{"formula": "Y2O2BrI", "sg": "P4mm", "case": "Te substituting for Br, 1 in 4", "xc": "GW (G₀W₀@HSE06)", "theoretical width of the largest electronic gap close to EF [eV]": 2.713, "theoretical occupied-unoccupied gap [eV]": 1.725}
{"formula": "PbFCl-type calcium hydride chloride", "case": "neutral hydrogen vacancy, 48-site supercell, all Δμ = 0 relative to the elemental phases", "xc": "DFT-HSE06", "remark": "doubtful: it includes the strain energy of another functional's geometry", "formation energy E_f [eV]": 1.47}
{"formula": "YSc2Pt9", "sg": "P4/mmm", "case": "neutral Pt vacancy (site 3 of 4), 24-atom cell, from the pure elements", "xc": "r²SCAN+D3(BJ)+SOC", "remark": "doubtful: it includes the strain energy of another functional's geometry", "formation energy E_f [eV]": 2.55}
{"formula": "Ti4C3Bi", "sg": "P6_3/mmc, #194", "case": "titanium-site hafnium (6-fold site), 12.5% Hf doping", "xc": "DFT-PBEsol", "average DOS within approximately ±0.4 eV of the Fermi level [states/eV per atom]": 0.473}
{"formula": "NaPbIrH6", "sg": "F-43m, #216", "case": "lead-site indium, 1 of 4 replaced", "xc": "DFT-HSE06", "theoretical width of the largest electronic gap close to EF [eV]": 1.720, "theoretical occupied-unoccupied gap [eV]": 0.000}
{"formula": "SrPd2Bi", "sg": "R-3m, #166", "xc": "DFT-r2SCAN", "lattice constant a [Å]": 4.742, "unit-cell parameter c [Å]": 15.44}
{"formula": "In2GaAlTe4", "sg": "C2, #5", "case": "(1 0 0) facet, 7.0 Å thick film", "xc": "DFT-PBEsol", "ionization potential [eV]": 5.21}
{"formula": "PdCo2Ge2", "sg": "P4/mbm, #127", "xc": "HISS", "theoretical band gap Eg [eV]": 0.00}
{"formula": "TaNb2MoS8", "sg": "Pmm2, #25", "case": "neutral sulfur vacancy (site 2 of 4), 24-site supercell, all Δμ = 0 relative to the elemental phases", "xc": "r²SCAN+D3(BJ)", "formation energy E_f [eV]": 2.63}
{"formula": "MgVN2", "sg": "R-3m, #166", "xc": "DFT (LDA)", "remark": "doubtful: it includes the strain energy of another functional's geometry", "formation energy from the elements [eV/atom]": -1.54}
{"formula": "LaCuSTe", "sg": "P21/c", "xc": "DFT-PBEsol", "average volume per atom [Å³ per atom]": 22.6, "lab value": "volume 23.46 Å³/atom (153 K, diffraction)"}
{"formula": "PdAuAg4", "sg": "C2/m, #12", "xc": "DFT-HSE06", "average DOS within approximately ±0.2 eV of the Fermi level [states/eV per atom]": 0.216}
{"formula": "Na2UI6", "sg": "R-3, #148", "xc": "rVV10", "remark": "doubtful: the run may have ended in a false, metastable or unconverged electronic or spin state", "average volume per atom [Å³ per atom]": 39.5}
{"formula": "MgIrZn", "sg": "C2/m", "case": "neutral Zn-on-Mg antisite, 36-atom cell, from the pure elements", "xc": "PET-OMAD-S (machine-learned potential)", "formation energy E_f [eV]": 0.81}
{"formula": "Zr4PtGa", "sg": "P4/mcc, #124", "xc": "DFT-r2SCAN", "average DOS within approximately ±0.4 eV of the Fermi level [states/eV per atom]": 1.129}
{"formula": "Y3Zr2N4", "sg": "P-3m1, #164", "case": "zirconium-site tin, 1 of 8 replaced", "xc": "DFT-r2SCAN", "lattice constant a [Å]": 3.389, "unit-cell parameter c [Å]": 13.96, "average distance from the dopant site to its 6 nearest neighbors [Å]": 2.432, "change in average atomic volume [%]": 1.309}
{"formula": "CeC3O6H3", "sg": "R3m", "case": "neutral Li interstitial, 26-atom cell, from the pure elements", "xc": "DFT-r2SCAN", "remark": "doubtful: it includes the strain energy of another functional's geometry", "formation energy E_f [eV]": -0.53}
{"formula": "Ca2Pd2Ga", "sg": "C2/c, #15", "case": "(0 1 0) facet, 11.3 Å thick film", "xc": "DFT-r2SCAN", "average distance from each atom to its closest neighbor [Å]": 2.685, "extent of the slab's atomic coordinates along the surface normal [Å]": 10.03, "minimum distance between any two atoms [Å]": 2.464}
{"formula": "ordered Sc7Hf0.5Ti0.5", "sg": "Amm2, #38", "case": "neutral hafnium self-interstitial, 32-site supercell", "xc": "optB88-vdW", "average DOS within approximately ±0.4 eV of the Fermi level [states/eV per atom]": 1.515}
{"formula": "alpha-SnSe", "sg": "Pnma", "case": "sheet, 1 layer", "xc": "rev-vdW-DF2", "ionization potential [eV]": 4.48, "lab value": "SnSe (orthorhombic (GeS-type, Pnma)): ionisation energy 4.92 eV ((100) face, XPS secondary cut-off)"}
{"formula": "Ti6Al7", "sg": "R-3m", "case": "Ge substituting for Al (6-fold site), 1 in 28", "xc": "HSEsol", "average DOS within approximately ±0.4 eV of the Fermi level [states/eV per atom]": 0.382}
{"formula": "MgCu2Se2", "sg": "R-3m, #166", "xc": "MACE-MPA-0 (machine-learned potential)", "bulk elastic modulus [GPa]": 71}
{"formula": "Hf4AlC2Se", "sg": "P-6m2, #187", "case": "(11-20) facet, 8.3 Å thick film", "xc": "HISS", "average DOS within approximately ±0.2 eV of the Fermi level [states/eV per atom]": 0.373}
{"formula": "Y2AgGa9", "sg": "P4/mmm, #123", "case": "neutral gallium vacancy (site 1 of 4), 24-site supercell", "xc": "DFT-PBEsol", "mean radial displacement of the defect's first coordination shell (positive outward) [Å]": -0.083, "maximum host-atom displacement [Å]": 0.402}